Calculated properties

## TiNaO2 (R3m, No. 160)
GGA-PBEsol results
density of states N(E) averaged over approximately EF ± 0.2 eV: 0.451 states/eV per atom
mean Fermi velocity ⟨vF⟩: 3.434 10⁵ m/s

## VMnCS (P3m1, No. 156), biaxially strained by +2.4% in the (0001) plane
GGA-PBEsol results
density of states N(E) averaged over approximately EF ± 0.2 eV: 0.680 states/eV per atom
spin polarisation near the Fermi level: -12.03 %
maximum local spin moment: 2.147 Bohr magnetons
average in-plane stress (σxx + σyy)/2 (tensile > 0): 7.840 GPa

## α-Ti (P6_3/mmc, No. 194)
GGA-PBE results
density of states N(E) averaged over approximately EF ± 0.2 eV: 1.106 states/eV per atom
mean Fermi velocity ⟨vF⟩: 2.684 10⁵ m/s
Hill-averaged shear modulus GH: 44.94 GPa
Young's modulus (Voigt–Reuss–Hill average): 119.0 GPa
elastic stiffness constant C11: 172.6 GPa
elastic stiffness constant C12: 87.10 GPa
expt.: shear modulus 43.4 GPa (single crystal, Hill average of measured single-crystal constants), Young's modulus 103 GPa (in compression), C11 162.4 GPa (α, hexagonal close-packed, single crystal, 298 K, adiabatic), C12 92 GPa (hcp alpha, single crystal, ultrasonic)

## ordered CrW0.5Mo0.5N2 (Cm, No. 8), biaxially strained by -1.2% in the (100) plane
RPBE results
density of states N(E) averaged over approximately EF ± 0.2 eV: 0.645 states/eV per atom

## D019 SnTi3
GGA-PBEsol results
density of states N(E) averaged over approximately EF ± 0.2 eV: 1.022 states/eV per atom

## rhombohedral Sb (R-3m, No. 166), at p = 3 GPa
GGA-PBEsol results
remark: doubtful
density of states N(E) averaged over approximately EF ± 0.2 eV: 0.120 states/eV per atom

## ordered W0.4Mo0.6N (P-6m2, No. 187), biaxially strained by -0.8% in the (0001) plane
GGA-PBEsol results
remark: doubtful
density of states N(E) averaged over approximately EF ± 0.2 eV: 0.555 states/eV per atom
energy difference ΔE with respect to the unstrained lattice: 2.518 meV/atom

## antiperovskite Cr3GaN (Pm-3m)
WC results
density of states N(E) averaged over approximately EF ± 0.2 eV: 0.985 states/eV per atom

## Al5Co3Ru2 (P-6m2, No. 187)
GGA-PBEsol results
density of states N(E) averaged over approximately EF ± 0.2 eV: 0.908 states/eV per atom
spin polarisation near the Fermi level: -11.57 %
maximum local spin moment: 0.818 Bohr magnetons

## CsCl-type AlRu, at p = 4 GPa
SCAN results
density of states N(E) averaged over approximately EF ± 0.2 eV: 0.718 states/eV per atom
mean Fermi velocity ⟨vF⟩: 6.128 10⁵ m/s

## AgLaO3 (R-3c, No. 167), input structure in space group R3c
GGA-PBEsol results
remark: doubtful
density of states N(E) averaged over approximately EF ± 0.2 eV: 0.197 states/eV per atom

## δ-SnAu
PW91 results
density of states N(E) averaged over approximately EF ± 0.2 eV: 0.334 states/eV per atom
mean Fermi velocity ⟨vF⟩: 11.45 10⁵ m/s